Simulation summary

| Formula | Space group | Case | Method | V/N [A^3/atom] | lab value |
|---|---|---|---|---|---|
| Na2La2Mn3O10 | I4/mmm | - | PBE+U | 12.0 | - |
| rutile NbO2 | - | - | GGA-PBEsol | 11.9 | NbO2 (I41/a): volume = 11.72 Å³/atom (diffraction) |
| Fe2Co3Pt3 | Fmmm | - | r²SCAN | 13.1 | - |
| TaNbC2 | R-3m | biaxial ε_∥ = -3%, (0001) plane | r2SCAN+D3(BJ) | 10.6 | - |
| Co2ZrSi2 | I4/mmm | biaxial ε_∥ = -1%, (110) plane | r²SCAN | 13.1 | - |
| alarsite (AlAsO4) | - | +1.6% axial strain in the [0001] direction | PET-OMat-S (machine-learned potential) | 14.7 | unstrained AlAsO4 (P3121): volume = 13.63 Å³/atom (293 K, diffraction) |
| ScIn2GaO6 | R3 | biaxial ε_∥ = +0.75%, (0001) plane | GGA-PBEsol | 11.8 | - |
| Na2SeO3 | P321 | - | GGA-PBEsol | 14.3 | Na2SeO3 (P21/c): volume = 14.03 Å³/atom (293 K, diffraction) |